Crystal & Symmetry & Case & Method & Remark & Result & observed \\
\hline
B4 Fe2 Mo1(001) & Immm, #71 & d$_{slab}$ = 18.8 Å & WC & - & net spin moment 0.3 Bohr magnetons per atom & - \\
Ca1 F3 Rb1 & Pm$\bar{3}$m, #221 & neutral vacancy on the F sublattice ($\mathrm{V_{F}}$), 40 atoms per supercell & r2SCAN+D3(BJ)-ATM & - & calculated max. energy gap near E$_F$ 5.540 eV; calculated energy gap between occupied and unoccupied states 1.096 eV & undoped Ca1 F3 Rb1 (perovskite, Pm-3m): band gap = 10.8 eV (impurity luminescence excitation spectrum) \\
Sb4Se3Te3 & Pm & sheet, 1 layer & PBE+D3(BJ) & doubtful & VBM depth below vacuum 4.5 eV & - \\
Al1 O4 Ta1(110) & I4$_1$md, #109 & d$_{slab}$ = 4.6 Å & HSE06@PBE & - & calculated VBM–CBM gap 5.7 eV & - \\
YScAl2N4 & Cmmm & - & PBE & - & volume per atom 11 A^3/atom & - \\
Ru5 Ta2 Ti3 & P2/m, #10 & - & BLYP & - & volume per atom 16 A^3/atom & - \\
anatase-type ZrO$_2$ & - & - & rigid-ion Morse (force field) & - & volume per atom 14 A^3/atom & ZrO2 (P21/c): volume = 11.74 Å³/atom (diffraction) \\
hexagonal graphite (C) & - & 2D sheet, 1L & LDA & doubtful: the reference from which the result counts may be unsound & cleavage energy 0.1 J m-2 & - \\